Calculated properties

When Mg3SiO4F2 [Pnma] is calculated with the RPA on the volume (on r2SCAN's orbitals), the volume by the RPA is 10.54 Å³ per atom. In experiments on it, the volume is 10.38 Å³/atom (296 K, diffraction). We ran the RPA on the volume (on r2SCAN's orbitals) on LiS$_2$Sn [R$\bar{3}$m, no. 166] and found that its volume by the RPA is 18.82 Å³ per atom. When GaInMgTe$_4$ [I$\bar{4}$, no. 82] is calculated with the RPA on the volume (on r2SCAN's orbitals), the volume by the RPA is 33.19 Å³ per atom. When CaAl4Si2O10(OH)2 [Cc] is calculated with the RPA on the volume (on r2SCAN's orbitals), the volume by the RPA is 10.28 Å³ per atom.